First-principles data

compound & symmetry & system & experiment & method & remark & result \\
\hline
green phase CuDy2BaO5 & - & - & - & revPBE & of the electrons alone, at long wavelengths & refractive index 2.50; birefringence 0.487 \\
B1 CsH & - & using the r2SCAN-rVV10 relaxed structure & bulk modulus 8.1 GPa (Equation of state fit to V(P) over 0-0.8 GPa) & RPA & - & bulk modulus 11 GPa \\
orthorhombic SnAg2BaS4 & I222, orthorhombic & - & volume 24.78 Å³/atom (diffraction) & AM05 & - & volume 24.9 Å³/atom \\
bcc Ta & - & - & C44 82.6 GPa (single crystal) & DFT (PBEsol) & - & elastic constant C33 286 GPa; elastic constant C44 77.1 GPa; elastic constant C66 77.1 GPa \\
Mn2Ti Laves phase & - & - & formation enthalpy -86.75 kJ/mol (298 K, drop calorimetry) & HSEsol & - & formation energy 0.07 eV/atom \\
Bi3FeMo2O12 & C2/c & - & - & r2SCAN+D4 & - & lattice constant a 16.884 Å; lattice constant b 11.604 Å; lattice constant c 5.266 Å; cell angle β 107.50 degrees \\
tetragonal CoSc2 & I4/mcm, tetragonal & - & volume 19.04 Å³/atom (diffraction) & vdW-DF-cx & - & volume 17.9 Å³/atom \\
tetragonal AuCsCl3 perovskite & - & - & volume 30.49 Å³/atom (diffraction) & PBE+D3 & - & volume 30.2 Å³/atom \\
BaFe12O19 & P63/mmc & - & ordered moment 4.27 μB (single crystal, for Fe, 4 K, single-crystal neutron diffraction) & r2SCANh & - & spin moment of Fe 3.95 μB; spin moment of O 0.41 μB \\
cubic EuF2 & Fm-3m, cubic & - & a = 5.85 Å (cubic) & BLYP & - & lattice constant a 5.938 Å \\
A15 V3Si & Pm-3n, cubic & - & volume 13.15 Å³/atom (diffraction) & RPBE & - & volume 13.3 Å³/atom \\
spinel ZnGa2O4 & Fd-3m & on the r2SCAN+rVV10 structure & electronic permittivity 3.78 (single crystal, infrared ellipsometry) & DFT (r2SCAN) & - & electronic permittivity 3.83 \\
ThSi2-type BaGe2 & I41/amd & - & - & HSEsol & - & formation energy -0.55 eV/atom \\
danburite (CaSi2B2O8) & - & - & - & DFT (r2SCAN) & - & calculated band gap 6.48 eV \\
rhombohedral Bi & R-3m & - & a = 4.546, c = 11.86 Å (hex) & HSEsol & - & lattice constant a 4.487 Å; lattice constant c 11.841 Å \\
L12 YPt3 & Pm-3m & - & a = 4.069 Å (X-ray diffraction) & revPBE+D3 & - & lattice constant a 4.050 Å \\
NaCl-type LaP & - & using the r²SCAN-relaxed structure & - & G0W0@HSE06 & - & calculated band gap 0.16 eV \\
orthorhombic NiSO4 & Cmcm, orthorhombic & - & - & r2SCAN+D4 & in its own antiferromagnetic order & net magnetic moment 0.00 μB/atom \\
argyrodite-type Ag7AsS6 & - & - & volume 20.52 Å³/atom (diffraction) & DFT (PBE) & - & volume 21.4 Å³/atom \\
tetragonal Fe14Y2B & P42/mnm, tetragonal & - & volume 13.54 Å³/atom (diffraction) & BLYP & - & volume 13.8 Å³/atom \\
monoclinic CrPbO4 & - & - & volume 14.67 Å³/atom (diffraction) & r2SCAN+D4 & - & volume 14.7 Å³/atom \\
delafossite AlCuO2 & R-3m, rhombohedral & - & volume 10.04 Å³/atom (diffraction) & DFT (r2SCAN) & - & volume 9.9 Å³/atom \\
BaMn2Sb2 & I4/mmm & - & - & AM05 & - & formation energy -0.33 eV/atom \\
Mn3O4 & I41/amd & - & - & PBE0 & - & calculated band gap 3.70 eV \\